Computed values

At the GLLB-SC level, a 2D sheet of GaInSSe (-0.75% equibiaxial in-plane strain) shows a calculated smallest direct gap of 3.509 eV.
At the HSE06@PBE level, HgKTe (C2/m, no. 12) shows a calculated smallest direct gap of 1.088 eV.
At the MS-B86bl level, In2BaO4 (P2_1/m, no. 11) (+1.6% biaxial strain parallel to (100)) shows a calculated smallest direct gap of 2.525 eV. As measured, unstrained In2BaO4 (monoclinic, P21/c) has a band gap of 2.8 eV (powder, diffuse reflectance).
According to DSH, C8O4Te2 (Pnnm, no. 58) ((001) in-plane biaxial strain of +3%, no out-of-plane cell relaxation) has a calculated smallest direct gap of 2.967 eV.
According to HSE06, Zn2SiO4-V (Imma, no. 74) (-1.2% biaxial strain parallel to (100)) has a calculated smallest direct gap of 4.448 eV. In the lab, unstrained Zn2SiO4 (willemite, R-3) shows a band gap of 5.4 eV.
At the SG4 level, C28H16S2 (P2_1/c, no. 14) (external pressure of 4.5 GPa) shows a calculated smallest direct gap of 1.831 eV.
According to HSE06, AlIn2GaP3Sb (Pm) (+1.6% biaxial strain in the (001) plane) has a calculated smallest direct gap of 1.068 eV, an energy relative to the unstrained cell of 5.908 meV/atom and a mean in-plane stress, positive in tension of 2.309 GPa.
At the rev-vdW-DF2 level, AlYCl6 (C2, no. 5) ((001) in-plane biaxial strain of +2%, no out-of-plane cell relaxation) shows a calculated smallest direct gap of 4.270 eV.
According to HSE06, ZrTe (P6_3mc, no. 186) has a calculated smallest direct gap of 0.401 eV.
At the r²SCAN+D3(BJ) level, K2Se5 (C2/m, no. 12) shows a calculated smallest direct gap of 1.336 eV.
At the DSH level, Cu2AgFrS2 (C2/m, no. 12) shows a calculated smallest direct gap of 3.921 eV.
According to HSE06, SnPb4Se5 (R-3m, no. 166) (external pressure of 3 GPa) has a calculated smallest direct gap of 0.291 eV.
At the HSE06 level, K2CsCl3 (P-3m1, no. 164) shows a calculated smallest direct gap of 6.231 eV, a shear modulus (Hill average) of 8.24 GPa, a Young's modulus (Hill average) of 20.93 GPa, an elastic constant C11 of 25.21 GPa, an elastic constant C12 of 8.87 GPa and an elastic constant C13 of 11.40 GPa.
According to AM05, WO3 (P4/nmm, no. 129) ([001]–[100] shear strain: +0.75%) has a calculated smallest direct gap of 0.412 eV. In the lab, unstrained WO3 (P21/c) shows a smallest direct gap of 3.5 eV (direct optical gap, photoelectrochemical).
According to r²SCAN, Al5In3As3Sb5 (R3m, no. 160) (remark: doubtful: the gap is so narrow that the bands may be crossed or inverted) has a calculated smallest direct gap of 0.112 eV.
According to B3PW91, thiourea phase V (CH4N2S) (under uniaxial strain of +2.4% in the [001] direction) has a calculated smallest direct gap of 5.026 eV.